Computed values

Crystal, Space group, Case, Functional, Remark, Result, experiment
SnNiCo2, "P4/mmm, #123", -, DFT-LDA, -, mean density of states in a window of roughly ±0.2 eV centred on EF 1.342 states/eV per atom; average vF 1.611 10⁵ m/s; near-EF spin polarization -63.64 %; maximum atom-resolved spin moment 0.925 μ_B, -
B19 TiAu, Pmma, +0.75% uniaxial strain along [010], EAM (force field), -, strain-induced change in total energy 0.197 meV per atom; uniaxial stress σ (positive in tension) 0.493 GPa, -
RhBaO6Br, "P312, #149", -, GGA-PBEsol, -, Hill shear modulus 40.91 GPa; modulus of elasticity (Hill average) 107.3 GPa; elastic stiffness coefficient c11 186.3 GPa; elastic stiffness coefficient c12 89.13 GPa; elastic stiffness coefficient c13 51.56 GPa; elastic stiffness coefficient c33 125.4 GPa, -
RuF2Cl2, "Cmmm, #65", -, r2SCAN+rVV10, not the ground state, Hill shear modulus 16.06 GPa; modulus of elasticity (Hill average) 40.17 GPa; maximum atom-resolved spin moment 1.536 μ_B; Poisson's ratio (Voigt–Reuss–Hill average) 0.250, -
Ga3V2, "P-1, #2", -, GGA-PBEsol, doubtful: it relaxed to a cell whose proportions differ from the given one's by over 8%, ΔHf -0.2 eV atom⁻¹, -
Ag3CeSb2, "P-3m1, #164", -, DFT-LDA, -, maximum atom-resolved spin moment 0.816 μ_B, -
BeCd6Te7, R3, on the lattice of BeHg6Te7, GGA-PBEsol, -, Hill shear modulus 16.89 GPa; modulus of elasticity (Hill average) 44.54 GPa; elastic stiffness coefficient c11 67.09 GPa; elastic stiffness coefficient c12 29.48 GPa; elastic stiffness coefficient c13 25.73 GPa, -
Au4V, "C2/m, #12", -1.6% biaxial strain in the (001) plane, HSE, -, computed electronic band gap 0.0 eV, -
AlBN2, P3m1, -, r2SCAN+rVV10, -, computed minimum vertical band gap 2.569 eV, -
orthorhombic cesium lead tribromide, "Pnma, #62", -, GGA-PBEsol, -, computed electronic band gap 2.7 eV, -
Co2PdGe2, "P4/mbm, #127", -, GAM, -, mean density of states in a window of roughly ±0.2 eV centred on EF 0.632 states/eV per atom, -
Co2Nb3TaSi4, "C2, #5", -, optB86b-vdW, -, atomic volume 14 A^3/atom, -
ZnMg5Se3Te3, "P3m1, #156", -, BLYP, -, electron effective mass m* 0.16 m0, -
Sn4S3Se, "Amm2, #38", at 1.5 GPa, r2SCAN+rVV10, -, longest Se–neighbour distance in the first coordination sphere 2.943 Å; volumetric strain -3.595 %, -
AlLa2Si2, "Immm, #71", -, optB86b-vdW, -, mean density of states in a window of roughly ±0.2 eV centred on EF 0.760 states/eV per atom, -
L12 SnPd3, -, -1.5% biaxial strain in the (111) plane, PET-OMAD-S (machine-learned potential), -, atomic volume 15 A^3/atom, unstrained SnPd3 (Pm-3m): volume 15.61 Å³/atom (diffraction)
ReRb2CsO4, "I-4, #82", -, GGA-PBEsol, -, Hill shear modulus 12.06 GPa; modulus of elasticity (Hill average) 31.82 GPa; elastic stiffness coefficient c11 68.02 GPa; elastic stiffness coefficient c12 25.91 GPa; elastic stiffness coefficient c13 22.59 GPa; elastic stiffness coefficient c33 25.33 GPa, -
C6H12N2O8, P-1, -, DD-r2SCANH, -, computed minimum vertical band gap 8.052 eV, -
NbTa2Ti3Ge4, "Amm2, #38", +2% biaxial strain in the (001) plane, GGA-PBEsol, -, atomic volume 16 A^3/atom, -
Rh5NiMo4Mg2, "I4/mmm, #139", -, LDA (VWN), -, mean density of states in a window of roughly ±0.4 eV centred on EF 0.687 states/eV per atom, -
Sc8AsP5S2, "Immm, #71", -, r²SCAN, -, mean density of states in a window of roughly ±0.4 eV centred on EF 0.241 states/eV per atom, -
Mo8Nb2Ta, "C2/m, #12", -, GGA-PBEsol, -, mean density of states in a window of roughly ±0.4 eV centred on EF 0.524 states/eV per atom, -
Mn2TiSe6, "P-3m1, #164", at 3 GPa, r2SCAN+rVV10, -, magnetization M 0.7 Bohr magnetons per atom, -
ReMo2S4Se2, "Cm, #8", -, mBEEF, doubtful: it includes the strain energy of another functional's geometry, ΔHf -0.5 eV atom⁻¹, -